Calculated properties

MgCd3Se2S2 in P-42m, 2 + 2 superlattice; GGA-PBE; CBM effective mass 0.13 mₑ
hafnium disulfide (HfS₂), free-standing 2D crystal; PBE+D3(BJ); a-axis lattice constant 3.610 Å; average nearest-neighbour interatomic distance 2.541 Å; thickness between the outermost atoms 2.907 Å
RbS₂Se₂TlYb₂ in R3m, no. 160, superlattice period 1 + 1; PBEsol+D3(BJ) (remark: doubtful); mean density of states in a window of roughly ±0.4 eV centred on EF 0.661 states/eV per atom
Ga3AlP2Sb2 in Cm; r²SCAN; volume per atom 24.4 Å³ per atom
HfNbSi2C4 in P3m1, 1 + 1 superlattice; GGA-PBEsol; volume per atom 12.6 Å³ per atom
chalcopyrite zinc germanium phosphide; HSE06@PBE; theoretical band-gap energy 1.87 eV; vs measured: band gap = 2.1 eV (chalcopyrite)
InTe, sheet, two layers, turned 180°, Te over a hollow; LDA; E_vac − E_CBM 4.09 eV
CoRh in P4/mmm, 3 + 3 superlattice; GGA-PBE; mean density of states in a window of roughly ±0.4 eV centred on EF 1.399 states/eV per atom; spin polarization near EF -25.47 %; maximum spin magnetic moment on a single atom 1.726 μB
GeS₃SeSn in P3m1, no. 156, superlattice period 1 + 1; optB88-vdW; heat of formation -0.29 eV/atom
InKOSe in Pmm2, no. 25; SevenNet-0 (machine-learned potential); volume per atom 27.1 Å³ per atom
MgInNb6 in Pm-3, 1 + 1 superlattice; PBE+SOC (remark: doubtful: the average over energy may be far from the value at the Fermi level itself, and can even change the other way); mean density of states in a window of roughly ±0.4 eV centred on EF 1.345 states/eV per atom
ordered Hf₀.₅Ti₀.₅C in P6̄m2, no. 187; SCAN; mean density of states in a window of roughly ±0.4 eV centred on EF 0.136 states/eV per atom
platinum diarsenide (PtAs₂) in C2/c, no. 15; MACE-MPA-0 (machine-learned potential); heat of formation -0.33 eV/atom; vs measured: PtAs2 (Pa-3): formation enthalpy = -175.7 kJ/mol (powder, 298 K, torsion effusion decomposition pressures)
tungsten disulfide (WS₂), free-standing 2D crystal, 180°-twisted bilayer, S-on-S stacking; SCAN; valence band maximum below the vacuum level 5.75 eV
HfN₆Nb₂TaZr₂ in P3m1, no. 156, superlattice period 2 + 2; GGA-PBE; mean density of states in a window of roughly ±0.4 eV centred on EF 0.381 states/eV per atom
CdSc₂Se₄, free-standing 2D crystal; PBE+D3(BJ); E_vac − E_CBM 4.12 eV
HfTiTa2Nb2C6 in P3m1, 1 + 1 superlattice; revPBE (remark: doubtful: it includes the strain energy of another functional's geometry); heat of formation -0.75 eV/atom
PdPtSi₂ in Pmn2₁, no. 31, superlattice period 2 + 2; MACE-MPA-0 (machine-learned potential); heat of formation -0.62 eV/atom
B₂FeNi in Pmn2₁, no. 31; GGA-PBE; volume per atom 7.9 Å³ per atom
GeNb₂Si₃Ta₂ in Pm, no. 6; GGA-PBEsol; a-axis lattice constant 4.917 Å; unit-cell edge length b 3.229 Å; c lattice constant 8.003 Å; D_calc 9.208 g/cc; average nearest-neighbour interatomic distance 2.648 Å; conventional-cell β 90.01 degrees
PbBr2, sheet, two layers, turned 180°, Br over a deeper Br; rev-vdW-DF2; a-axis lattice constant 4.408 Å; average nearest-neighbour interatomic distance 3.057 Å; thickness between the outermost atoms 9.747 Å; vertical separation of the two layer centers 6.356 Å
1T-TiS2 in P-3m1; GFN1-xTB (tight binding) (remark: doubtful: it relaxed to a cell whose proportions differ from the given one's by over 8%); volume per atom 17.3 Å³ per atom; vs measured: volume = 19.14 Å³/atom (diffraction)
BiFTe in P6₃mc, no. 186; r²SCAN; volume per atom 28.0 Å³ per atom
ordered AlSe₀.₅S₀.₅, free-standing 2D crystal, parallel-stacked bilayer with Se in the hollow position; HSE (remark: doubtful); E_vac − E_CBM 3.91 eV